compound & space group & case & theory & remark & result & expt. \\
\hline
monoclinic Ga$_{3}$In$_{3}$P$_{2}$Sb$_{4}$ & Cm & -1.5% biaxial strain in the (001) plane & DFT (PBEsol) & - & longest P–neighbour distance in the first coordination sphere 2.606 Å; perpendicular strain ε$_{⊥}$ along the (001) normal 0.857 % & - \\
tetragonal PtNi$_{2}$CuRu$_{4}$ & P4mm & - & HSE06 hybrid DFT & without LO-TO splitting & highest phonon wavenumber at q = 0 (without LO–TO splitting) 261 cm^-1 & - \\
tetragonal Co$_{2}$AgCu$_{3}$ & P4/mmm & - & r2SCAN+rVV10 & - & net spin moment 0.62 μB per atom & - \\
monoclinic Sr$_{4}$GeSeBr$_{2}$ & P2/m & - & DFT (PBEsol) & - & mean atomic volume 32.4 Å³ per atom & - \\
tetragonal SrMg$_{2}$Hg$_{2}$ & I4/mmm & +0.8% biaxial strain in the (100) plane & HSE06 hybrid DFT & - & electronic DOS in a window of about ±0.2 eV centered on the Fermi energy 0.495 states/eV per atom & - \\
double perovskite LiLa$_{2}$TaO$_{6}$ & - & - & MACE-MPA-0 (machine-learned potential) & - & mean atomic volume 13.3 Å³ per atom & - \\
tetragonal Pd$_{2}$B & I4/mcm & - & DFT (PBEsol) & - & mean atomic volume 11.6 Å³ per atom & Pd2B (Pnnm): volume 12.47 Å³/atom (diffraction) \\
double perovskite Sr2AlTaO6 & Fm-3m & +2% uniaxial strain along [110] & r2SCAN meta-GGA & - & calculated direct band gap 4.011 eV & - \\